1. F3 Lu3 S1 Se2 (R32, no. 155): r2SCAN+SOC volume per atom 16.8 Å^3/atom
2. ordered BaS0.5Te0.5 (P4/mmm, no. 123): GGA-PBEsol volume per atom 37.4 Å^3/atom
3. fcc palladium, +1.6% uniaxial strain along [111]: HSE volume per atom 15.0 Å^3/atom [experimental value: unstrained Pd (Fm-3m): volume 14.71 Å³/atom (diffraction)]
4. Co4 Ga1 Y1 (F-43m, no. 216), -1% uniaxial strain along [001]: PET-OMat-S (machine-learned potential) volume per atom 13.8 Å^3/atom
5. Se2 Sn1 Zn1 (R3m, no. 160), at 1 GPa: r2SCAN+rVV10 volume per atom 26.2 Å^3/atom
6. Na1 P1 Pd1 S4 (I4/mcm, no. 140): GGA-PBEsol volume per atom 23.1 Å^3/atom [experimental value: volume 23.33 Å³/atom (diffraction)]
7. Al4 Si1 (I4/m, no. 87): DFT-LDA volume per atom 15.4 Å^3/atom
8. Al9 Ni2 Sr1 (P6/mmm, no. 191): GGA-PBEsol volume per atom 17.4 Å^3/atom
9. F6 Na1 Rh1 (R-3, no. 148), -2.4% biaxial strain in the (0001) plane: r2SCAN+D3(BJ) volume per atom 13.2 Å^3/atom
10. Cd3 Se2 Te1 (Imm2, no. 44): GGA-PBEsol volume per atom 30.1 Å^3/atom
11. Al1 Ga3 In1 Sb5 (R3m, no. 160), -1% biaxial strain in the (0001) plane: r2SCAN+SOC volume per atom 29.8 Å^3/atom
12. Mo2P3 (P-6m2), +0.75% biaxial strain in the (0001) plane: r²SCAN volume per atom 15.7 Å^3/atom
13. Ge1 Sb4 Si1 Zn2 (I-4, no. 82): MACE-MPA-0 (machine-learned potential) volume per atom 28.9 Å^3/atom
14. CsCl-type VRu: r²SCAN volume per atom 13.4 Å^3/atom [experimental value: volume 13.37 Å³/atom (diffraction)]
15. Nb2 Pt1 Ta2 (Cm, no. 8): SevenNet-l3i5 (machine-learned potential) volume per atom 18.1 Å^3/atom
16. Cu1 Rh2 W1 (I4/mmm, no. 139): GGA-PBEsol volume per atom 13.5 Å^3/atom
17. In2 Mg1 O6 Zn2 (R3m, no. 160): r²SCAN volume per atom 12.7 Å^3/atom
18. aluminum nitride (R3m, no. 160): r²SCAN volume per atom 10.4 Å^3/atom [experimental value: AlN (P63mc): volume 10.43 Å³/atom (diffraction)]
19. Bi2 Li3 Tb1 (P-3m1, no. 164): r²SCAN volume per atom 22.9 Å^3/atom [experimental value: volume 22.48 Å³/atom (200 K, diffraction)]
20. C3 Nb2 Ta2 (R3m, no. 160): r2SCAN+rVV10 volume per atom 12.3 Å^3/atom
21. As1 Rh1 Se1 (P2_13, no. 198), at 5 GPa: r²SCAN volume per atom 17.2 Å^3/atom
22. CH2N4 (P1, no. 1): rev-vdW-DF2 volume per atom 10.4 Å^3/atom
23. CsRb2K3TeS2Se3 (P1): GGA-PBEsol volume per atom 36.5 Å^3/atom
24. thortveitite (scandium disilicate): r²SCAN volume per atom 11.6 Å^3/atom [experimental value: volume 11.47 Å³/atom (diffraction)]